Calculated properties

Q: What does GGA-PBE give for FeCoPdNi [Pmmm]?
A: The density of states within about 0.2 eV of the Fermi level is 0.687 states/eV per atom, the spin polarisation near the Fermi level is -55.20 % and the largest spin moment on one atom is 2.846 μB.

In experiments on Mg3P2 (Pn-3m), the volume is 20.75 Å³/atom (diffraction).
Task: estimate the PW91 result for Mg$_{3}$P$_{2}$ [Pn$\bar{3}$m].
Answer: volume 23 Å³/atom

In experiments on unstrained FeSO4 (Pnma), the volume is 11.81 Å³/atom (293 K, diffraction).
Task: estimate the MACE-MPA-0 (machine-learned potential) result for α-FeSO4 [Cmcm] (-1.2% uniaxial strain along [100]).
Answer: volume 12 Å³/atom

Q: What does r²SCAN give for EuMg$_{2}$Sb$_{2}$ [P$\bar{3}$m1] (cell parameters taken from CaMg$_{2}$Sb$_{2}$)?
A: The largest spin moment on one atom is 6.568 μB.

In experiments on BaTiO3 (P4mm), the band gap is 3.3 eV (perovskite, approximate).
Q: What does GW (G0W0 from PBE) give for tetragonal perovskite BaTiO$_{3}$?
A: The calculated band gap is 3.3 eV.

Q: What does GGA-PBE give for HfMoCN [P3m1]?
A: The volume is 11 Å³/atom.

Q: What does PBE+D2 give for ScGaAl2P4 [P4/mmm]?
A: The calculated band gap is 0.0 eV.

Q: What does GGA-PBEsol give for InAl2N3 [P63mc]?
A: The volume is 12 Å³/atom.

Q: What does PBE+D3 give for ordered Mg$_{0.5}$Cd$_{0.25}$Zn$_{0.25}$O [Cm] (remark: doubtful: it includes the strain energy of another functional's geometry)?
A: The formation energy is -1.9 eV/atom.

Q: What does GGA-PBEsol give for Nb$_{3}$WO$_{8}$ [C2/m] (biaxially strained by -0.75% in the (001) plane)?
A: The volume is 11 Å³/atom.

Task: estimate the MACE-MPA-0 (machine-learned potential) result for MgCdZnO$_{3}$ [P3m1].
Answer: lowest optical phonon at the zone centre (negative if imaginary) 98.74 cm⁻¹

Task: estimate the WC result for ScAlN2 [P4/mmm].
Answer: hole mass (harmonic mean over directions) 0.274 m_e

Q: What does r²SCAN give for MnFePdNi [P4mm]?
A: The formation energy is -0.2 eV/atom.

Task: estimate the HSE06@PBE result for ordered Sn$_{0.0625}$Ge$_{0.0625}$Si$_{0.875}$ [P$\bar{4}$2m] (biaxially strained by +1.6% in the (001) plane).
Answer: calculated smallest direct gap 0.763 eV

Task: estimate the MACE-MPA-0 (machine-learned potential) result for Ti3Co3SnSi2 [P-62m] (remark: without LO-TO splitting).
Answer: highest zone-center phonon frequency 392 cm-1

Q: What does GGA-PBEsol give for CSi$_{3}$ [P3m1] (under uniaxial strain of -2.4% in the [0001] direction)?
A: The mean transverse strain is 1.046 %.

Q: What does GGA-PBE give for Cs$_{2}$YAsSe [P$\bar{6}$m2]?
A: The calculated band gap is 0.2 eV.

Task: estimate the DFT-LDA result for BaSrIrO4 [I4mm] (remark: doubtful: it includes the strain energy of another functional's geometry).
Answer: formation energy -2.4 eV/atom

Task: estimate the GGA-PBEsol result for ordered In$_{0.5}$Ga$_{0.5}$Sb [R$\bar{3}$m].
Answer: elastic Debye temperature 172.1 K

Experiment gives SnO2 (P42/mnm) a density of 7 g/cm³ (288 to 298 K) and a = 4.74, c = 3.19 Å (rutile).
Q: What does GGA-PBE give for rutile SnO$_{2}$ (initial structure: Imma)?
A: The density is 6.633 g/cm³, the mean distance to the nearest neighbour is 2.089 Å, the lattice constant a is 4.827 Å, the lattice constant c is 3.238 Å and the shortest distance from Sn to another atom is 2.089 Å.

Task: estimate the HSE06@PBE result for ordered Sn$_{0.5}$Si$_{0.5}$C [R3m].
Answer: calculated band gap 1.7 eV

Q: What does GGA-PBE give for SrTi$_{2}$ZrO$_{6}$ [P4/mmm] (pressurized to 4 GPa)?
A: The density of states within about 0.2 eV of the Fermi level is 0.471 states/eV per atom.

Q: What does HSE06@PBE give for Mg3HgO4 [Cmmm]?
A: The calculated smallest direct gap is 2.470 eV.

Q: What does GGA-PBEsol give for ordered K$_{0.25}$Li$_{0.75}$H$_{2}$N [I$\bar{4}$]?
A: The volume is 10 Å³/atom.